We ran PBE+D3(BJ) on Al2TeSe (R3m) and found that its cell volume per atom is 27.4 Å^3/atom. We ran TPSS on Ni4CuSn5 (P4/m) and found that its formation energy per atom is 0.00 eV per atom. We ran SCAN on tetragonal SrTiO3 (I4/mcm) (remark: doubtful: it includes the strain energy of another functional's geometry) and found that its relative energy E_rel (reference: P63/mmc structure) is -47.69 meV atom⁻¹. We ran GFN1-xTB (tight binding) on NiSi2 (Fm-3m) (+2.25% shear strain between [001] and [110]) and found that its strain energy Es is 0.333 meV atom⁻¹ and its shear stress component is 0.352 GPa. When a freestanding sheet of ZnIn2S4 (+1.2% biaxial strain in its plane) is calculated with PET-MAD-S 1.6 (machine-learned potential), the strain energy Es is 3.184 meV atom⁻¹ and the average in-plane stress (tensile positive) is 2.220 N/m. We ran PBE+U on Mn2SO4 (Pnma) and found that its largest local magnetic moment (spin contribution) is 4.620 μ_B. We ran SCAN on Zr2Ti2Ge3Si5 (C2) (remark: doubtful: it includes the strain energy of another functional's geometry) and found that its formation energy per atom is -0.49 eV per atom. When LiNbO3 (Amm2) is calculated with DFT (r2SCAN), the theoretical density is 3.962 g/cm3, the mean nearest-neighbour distance is 1.868 Å, the a is 3.856 Å, the lattice constant b is 5.497 Å, the unit-cell parameter c is 5.847 Å and the Li-site bond length averaged over the 12 nearest neighbours is 2.792 Å. In experiments on LiNbO3 (R3c), the density is 4700 kg/m³ (single crystal, trigonal 3m). We ran DFT (LDA) on rutile HfO2 (P42/mnm) and found that its elastic stiffness coefficient c33 is 513.4 GPa, its elastic stiffness coefficient c44 is 110.3 GPa and its Poisson's ratio (Hill) is 0.306. In experiments on HfO2 (phase not stated), the Poisson's ratio is 0.2. When α-Ga2O3 (-3% biaxial strain in the (0001) plane) is calculated with HSE06@PBE, the theoretical smallest valence-to-conduction band gap at the same k-point is 4.990 eV. When unstrained Ga2O3 (α (corundum), R-3c) is measured, the smallest direct gap is 5.3 eV. We ran DFT (r2SCAN) on scheelite-type NaReO4 and found that its Debye temperature derived from elastic moduli is 236.7 K. We ran DFT (PBEsol) on GeSiO4 (Cmmm) and found that its softest optical mode frequency at q = 0 (negative if unstable) is 181.3 cm⁻¹. When Al5PAs4 (R3m) is calculated with PBEsol+D3(BJ), the formation energy per atom is -0.41 eV per atom. When MgMo4Al (C2/m) (+2.4% biaxial strain in the (001) plane) is calculated with PBE+SOC, the theoretical Eg is 0.00 eV. When Cu2O (Pn-3m) is calculated with MACE-MPA-0 (machine-learned potential), the cell volume per atom is 13.2 Å^3/atom. Experimentally, Cu2O (Pn-3m) has a volume of 12.97 Å³/atom (diffraction). When CaMg14Nb (P-6m2) (-1.6% biaxial strain in the (0001) plane) is calculated with r2SCAN+D3(BJ), the electronic DOS in a window of about ±0.4 eV centered on the Fermi energy is 0.557 states/eV per atom, the strain energy Es is 3.919 meV atom⁻¹ and the average in-plane normal stress (+ tensile, − compressive) is -1.855 GPa. We ran DFT (PBE) on KBiHf2S6 (P4/mmm) (remark: doubtful: the gap is so narrow that the bands may be inverted) and found that its CBM effective mass is 0.30 m_e. We ran DFT (LDA) on SiTe2 (Ibam) and found that its cell volume per atom is 30.9 Å^3/atom. When Sc3Ga2AlN6 (Cm) is calculated with SevenNet-l3i5+D3(BJ) (machine-learned potential) (remark: without LO-TO splitting), the top zone-centre optical mode is 717 cm⁻¹. When Cs2CuNbSe4 (Fddd) (+1.5% uniaxial strain along [001]) is calculated with DFT (PBEsol), the longest Se–neighbour distance in the first coordination sphere is 2.424 Å and the average transverse strain is -0.317 %. When BaSe3 (P-421m) (+1.5% uniaxial strain along [100]) is calculated with DFT (LDA), the strain energy Es is 0.588 meV atom⁻¹ and the uniaxial stress (tension positive) is 0.573 GPa. We ran DFT (PBEsol) on GeSeO4 (P2/m) (at 7.5 GPa) and found that its theoretical Eg is 1.12 eV. We ran MACE-MPA-0 (machine-learned potential) on SrPbTi2O6 (Pmm2) and found that its incompressibility is 56 GPa. When Mn2CoCuSb2 (P-4m2) (+1.5% biaxial strain in the (100) plane) is calculated with revPBE, the magnetization M is 1.33 μB per atom.